First-principles data

TaC (tantalum(IV) carbide) (P6₃/mmc, No. 194) was studied in GGA-PBE, where its ΔEf equals -0.31 eV/atom. In experiments on TaC (Fm-3m), the formation enthalpy is -144.1 kJ/mol (compiled thermochemical value).
Within MACE-MPA-0 (machine-learned potential), IrCu2Ni (P3m1) is found to have a ΔEf of 0.08 eV/atom.
ordered Hf₀.₅Zr₀.₅Se₂ (Cmmm, No. 65) was studied in WC (remark: doubtful: it includes the strain energy of another functional's geometry), where its ΔEf equals -1.19 eV/atom.
Within PBE+D3, ordered Mg₀.₅Zn₀.₅Br₂ (Cmmm, No. 65) is found to have a ΔEf of -1.25 eV/atom.
Within rev-vdW-DF2, PbHgS₂ (P6̄m2, No. 187) is found to have a ΔEf of -0.16 eV/atom.
Within LDA, HNiS₂ (Cmcm, No. 63) is found to have a ΔEf of -0.40 eV/atom.
Within GGA-PBEsol, BaSrTiSnO₆ (I4̄, No. 82) is found to have a ΔEf of -2.80 eV/atom.
A sheet of GaSbSe3 was studied in PET-MAD-S 1.6 (machine-learned potential), where its ΔEf equals -0.35 eV/atom.
Within WC, Pb3Hg2Te5 (C2/m) (remark: doubtful: it includes the strain energy of another functional's geometry) is found to have a ΔEf of -0.21 eV/atom.
PdAl₂Si₂ (P3̄m1, No. 164) was studied in PET-OMAD-S (machine-learned potential), where its ΔEf equals -0.07 eV/atom.
ZrV₃Si₈ (Cm, No. 8) was studied in SevenNet-l3i5 (machine-learned potential), where its ΔEf equals -0.41 eV/atom.
Within GGA-PBE, ordered In₀.₂₅Ga₀.₅Al₀.₂₅As (Cm, No. 8) is found to have a ΔEf of -0.33 eV/atom.
Within SevenNet-l3i5+D3(BJ) (machine-learned potential), SbVBr₈ (P2, No. 3) is found to have a ΔEf of -0.84 eV/atom.
Zr₂CN (Imma, No. 74) was studied in GGA-PBE, where its ΔEf equals -1.39 eV/atom.
Ti3V3Al2C4 (P3m1) was studied in PET-OMat-S (machine-learned potential), where its ΔEf equals -0.68 eV/atom.
Within PET-OMAD-S (machine-learned potential), SrCu2SnSe4 (Ama2) is found to have a ΔEf of -0.71 eV/atom.
RuNiAl₂ (P4/mmm, No. 123) was studied in PET-OMat-S (machine-learned potential), where its ΔEf equals -0.69 eV/atom.
Within optB88-vdW, ordered GeS₀.₂₅Te₀.₇₅ (Pm, No. 6) is found to have a ΔEf of -0.22 eV/atom.
CoAl₂ (P3̄m1, No. 164) (ferromagnetic order) was studied in LDA, where its ΔEf equals -0.25 eV/atom.
Within GGA-PBEsol, GeWO₅ (Amm2, No. 38) is found to have a ΔEf of -1.77 eV/atom.
Within PBE+D3(BJ), TaW₃Se₆Te₂ (Pm, No. 6) is found to have a ΔEf of -0.48 eV/atom.
PVO₄ (I4₁/a, No. 88) was studied in GGA-PBEsol (remark: doubtful), where its ΔEf equals -1.99 eV/atom.
Within WC, ordered Sn₀.₅Ge₀.₅ (P3̄m1, No. 164) is found to have a ΔEf of 0.12 eV/atom.
Within GGA-PBEsol, RuVCN (P3m1, No. 156) is found to have a ΔEf of -0.28 eV/atom.